Calculated properties

| Formula | Space group | Case | Functional | Volume [Å³ per atom] | measured |
|---|---|---|---|---|---|
| Co10 Mn8 Ni1 Pd1 | I4/mmm | at 7.5 GPa | MACE-MPA-0 (machine-learned potential) | 11.4 | - |
| rutile-type silicon dioxide | - | - | rigid-ion Morse (force field) | 8.4 | volume 7.79 Å³/atom (diffraction) |
| Cl1 Cs1 K2 O1 | P4/mbm | - | GAM | 31.7 | - |
| Ga5 In2 N6 Sb1 | R3m | - | GGA-PBEsol | 14.5 | - |